Q: What does PET-OMAD-S (machine-learned potential) give for PdPt2IrSi4 [No. 6] (-1.5% uniaxial strain along [010])?
A: The volume is 15 Å³/atom.

Q: What does GFN1-xTB (tight binding) give for Sn4GeSi7 [No. 6] (-3% biaxial strain in the (001) plane)?
A: The volume is 24 Å³/atom.

Q: What does rVV10 give for SnWSe4 [No. 156]?
A: The volume is 25 Å³/atom.

Q: What does PET-OMAD-S (machine-learned potential) give for In7P5As2 [No. 5] (C2 order with 52% unlike pairs)?
A: The volume is 26 Å³/atom.

Q: What does PBE give for L12 Fe3Pd [Pm-3m] (spins ferromagnetic)?
A: The volume is 13 Å³/atom.
When Fe3Pd (Pm-3m) is measured, the volume is 13.91 Å³/atom (diffraction).

Q: What does RPBE give for ordered NaMg0.5Hg0.5 [No. 194]?
A: The volume is 29 Å³/atom.

Task: estimate the PW91 result for LiBO2 [No. 14] (at 4 GPa).
Answer: volume 9 Å³/atom
In experiments on LiBO2 (P21/c) at ambient pressure, the volume is 9.26 Å³/atom (diffraction).

Task: estimate the MACE-MPA-0 (machine-learned potential) result for Nb2Ta2CN3 [No. 12].
Answer: volume 11 Å³/atom

Q: What does GFN1-xTB (tight binding) give for hcp Pd [No. 194]?
A: The volume is 16 Å³/atom.
Measurements on Pd (Fm-3m) find a volume of 14.75 Å³/atom (diffraction).

Q: What does PBE give for Ga9Co2RuTm2 [No. 63]?
A: The volume is 16 Å³/atom.

Q: What does PBEsol give for Zn4SrS5 [No. 166]?
A: The volume is 18 Å³/atom.

Task: estimate the revTPSS result for V4TaSi3 [No. 140].
Answer: volume 13 Å³/atom

Task: estimate the r²SCAN+rVV10 result for ZnSnSe2 [No. 187].
Answer: volume 30 Å³/atom

Q: What does LDA give for 1T-HfS2 [P-3m1] (-1% uniaxial strain along [11-20])?
A: The volume is 20 Å³/atom.

Task: estimate the PBEsol result for ordered Hf0.5Ti0.5Si2 [No. 38] (+1.2% uniaxial strain along [100]).
Answer: volume 15 Å³/atom

Q: What does PET-OMat-S (machine-learned potential) give for SnCoNa2O4 [No. 12]?
A: The volume is 12 Å³/atom.

Task: estimate the PBE result for Mg4S2SeTe [No. 156].
Answer: volume 27 Å³/atom

Task: estimate the vdW-DF-cx result for ZnSiN2 [P-6m2].
Answer: volume 12 Å³/atom

Task: estimate the EAM (force field) result for NiCoFe [No. 107].
Answer: volume 11 Å³/atom

Task: estimate the PET-OMat-S (machine-learned potential) result for PtPb [P63/mmc].
Answer: volume 23 Å³/atom
Measurements on PtPb (P63/mmc) find a volume of 21.49 Å³/atom (diffraction).

Task: estimate the PBEsol+D3(BJ) result for AlIn2N3 [No. 36].
Answer: volume 14 Å³/atom

Q: What does PBE+D3(BJ) give for Ba3PBi [No. 187]?
A: The volume is 48 Å³/atom.

Task: estimate the PBE result for Ti3NbSi2Ge2 [No. 6] (+1.5% biaxial strain in the (001) plane).
Answer: volume 16 Å³/atom

Q: What does r2SCAN give for NiPd2MoGe2 [No. 115] (-0.8% biaxial strain in the (100) plane)?
A: The volume is 15 Å³/atom.

Q: What does PBE give for ordered Zr0.5Hf0.5O2 [No. 115] (-1% biaxial strain in the (001) plane)?
A: The volume is 11 Å³/atom.

Q: What does PBE give for tetragonal BaTiO3 [P4mm] (+1% biaxial strain in the (110) plane)?
A: The volume is 14 Å³/atom.
Measurements on unstrained BaTiO3 (P4mm) find a volume of 12.86 Å³/atom (diffraction).

Task: estimate the PBEsol result for Cs3LuBr6 [Fm-3m] (at 1.5 GPa).
Answer: volume 40 Å³/atom

Task: estimate the PBE result for SnPbK2Cl6 [No. 123].
Answer: volume 36 Å³/atom

Q: What does r2SCAN give for NiPt2CoSi4 [No. 6] (at 3 GPa)?
A: The volume is 13 Å³/atom.

Q: What does PBE give for wurtzite AlAs [P63mc] (remark: doubtful)?
A: The volume is 24 Å³/atom.
Measurements on AlAs (F-43m) find a volume of 22.67 Å³/atom (diffraction).

Task: estimate the r2SCAN result for Ti2Y2O5Se2 [No. 139] (at 4 GPa).
Answer: volume 15 Å³/atom

Task: estimate the PET-OMat-S (machine-learned potential) result for matlockite PbFCl (at 2 GPa).
Answer: volume 20 Å³/atom
In experiments on PbFCl (P4/nmm) at ambient pressure, the volume is 20.32 Å³/atom (diffraction).